Simulation summary

Crystal; Space group; System; Theory; Theoretical widest gap near the Fermi level [eV]; Theoretical gap between filled and empty levels [eV]; lab value
4H-carborundum; P6₃mc, #186; N dopant on a C site (N_C) (site 1 of 2), biaxial ε_∥ = -1.5% on (0001), 25% N; GFN1-xTB (tight binding); 1.653; 0.000; undoped SiC (4H, P63mc): band gap 3.26 eV (indirect)
CdHgZn₂S₄; Cm, #8; at a (101̄0) biaxial strain of +1%; HSE06@PBE; 1.705; 1.705; -
Si3GeO8; Cmmm; neutral Ge-on-Si antisite (site 1 of 2), 24-atom cell; SCAN; 4.595; 4.595; -
yttrium orthoniobate; P2/c, #13; -; HSE06@PBE; 5.381; 5.381; YNbO4 (C2/c): band gap 4.1 eV (powder, absorption edge and luminescence excitation)